First-principles data

r2SCAN+rVV10 run on Ruddlesden-Popper Ba3Zr2S7 in P42/mnm, #136 finished: elongation of the equilibrium crystal shape = 1, particle flatness (Wulff model) = 1.41, fraction of the Wulff shape covered by the predominant {hkl} family = 40 %, average surface energy of the equilibrium crystal shape = 0.61 J/m2, E_form (5 nm NP) = -2.073 eV/atom, particle sphericity from the Wulff construction = 0.87
PBEsol run on TaSn2(001) in Fddd, #70 finished: vacuum work function = 4.30 eV
r2SCAN run on ZrW3Zn in P4/nmm, #129 finished: average volume per atom = 16.9 Å^3/atom
r2SCAN+rVV10 run on K2Ba in P63/mmc, #194 (remark: the magnetic order is undecided) finished: total magnetic moment per atom = 0.09 μB/atom
r2SCAN run on ordered ZrSiTe0.5Se0.5 in P4mm, #99 finished: average volume per atom = 21.1 Å^3/atom
r2SCAN run on W2Os5SiB2 in P4/mbm, #127 finished: ρ = 18.30 g/cc, signed distance to the hull of all other phases (positive above) = -13 meV/atom, cohesive energy = 7.60 eV/atom, density of states at the Fermi level = 0.38 per eV per atom
r2SCAN run on BiAlWO6 in P21/c finished: ε_elec from r2SCAN = 5.04
r2SCAN run on Zr36ReAl17C18 in P-6m2, #187 (remark: the magnetic order is undecided) finished: maximum atomic magnetic moment μ_max = 0.14 Bohr magnetons, magnetization = 0.01 T, absolute spin polarisation at the Fermi level = 2 %
PBEsol run on tellurium(IV) oxide in P2, #3 finished: average volume per atom = 16.1 Å^3/atom; vs measured: TeO2 (P41212): volume = 14.66 Å³/atom (diffraction)
r2SCAN run on Pd6Au3H in Pmmn, (201) surface finished: vacuum work function = 5.10 eV
r2SCAN run on B2 TiOs finished: total magnetic moment per atom = 0.00 μB/atom
r2SCAN run on Ti2W3N6 in P6322, #182 finished: total magnetic moment per atom = 0.00 μB/atom
HSE06 run on Cu2HgSiO4 in Pmn21 finished: average volume per atom = 12.3 Å^3/atom
PBEsol run on Ta6AlBi in P4/mmm, #123 finished: calculated E_gap = 0.00 eV
r2SCAN run on Tl2MgB4O10(10-2) in P21/c, #14 finished: IP = 7.18 eV
r2SCAN run on ordered Ge0.5Si0.5SbAs in P3m1, #156 finished: enthalpy of formation = 0.02 eV/atom
r2SCANh run on Ag8PbMg16CdGa6S32 in P1, #1 finished: average volume per atom = 22.7 Å^3/atom
r2SCAN+rVV10 run on stage-1 caesium graphite(0001) finished: surface formation energy = 0.32 J/m2
r2SCAN run on ScFe2Sn in I4/mmm, #139 finished: bulk modulus = 104 GPa
r2SCAN run on Y2Pd6B(01-12) in R-3m, #166 finished: surface formation energy = 1.56 J/m2
r2SCAN run on Sr3ZrSi2O9 in P21/c, #14 finished: average volume per atom = 14.3 Å^3/atom
r2SCAN+rVV10 run on InNb8P4Se8 in P-6m2, #187 finished: total magnetic moment per atom = 0.00 μB/atom
r2SCAN with the RPA's correction run on TaAu2 in Immm, #71 finished: mean formation energy of a set of vacancies (RPA-corrected) = 1.38 eV
r2SCAN run on dichromium boride in I4/mcm, #140 finished: elongation of the equilibrium crystal shape = 1, particle flatness (Wulff model) = 1.02, average surface energy of the equilibrium crystal shape = 3.70 J/m2, E_form (5 nm NP) = 0.048 eV/atom, particle sphericity from the Wulff construction = 0.97
r2SCAN run on YGe3 in R-3m, #166 finished: bulk modulus = 55 GPa
r2SCAN run on neodymium iridate in Imm2, #44, nonmagnetic calculation finished: average volume per atom = 12.7 Å^3/atom
r2SCAN run on PtCu2Be8Zn(0001) in R3m, #160 finished: surface formation energy = 2.04 J/m2
PBEsol+U+V (U and V by linear response) run on Li2SnV2O6 in Pnma, element: V finished: largest magnetic moment on any atom calculated with PBEsol+U+V = 1.54 Bohr magnetons
r2SCAN run on L10 CoPt in P4/mmm, (201) surface finished: vacuum work function = 4.79 eV
r2SCAN run on L10 iron platinum in P4/mmm, #123 finished: enthalpy of formation = -0.34 eV/atom; vs measured: formation enthalpy = -45.9 kJ/mol (give or take 0.02)
r2SCAN+rVV10 run on VS in P63/mmc finished: maximum atomic magnetic moment μ_max = 2.19 Bohr magnetons, magnetization = 0.00 T, energy change from FM to the most stable non-FM ordering = -364 meV per magnetic atom
r2SCAN run on NiV11O18 in P1, #1, neutral vacant oxygen site (Va_O), O-rich finished: energy of formation = 5.23 eV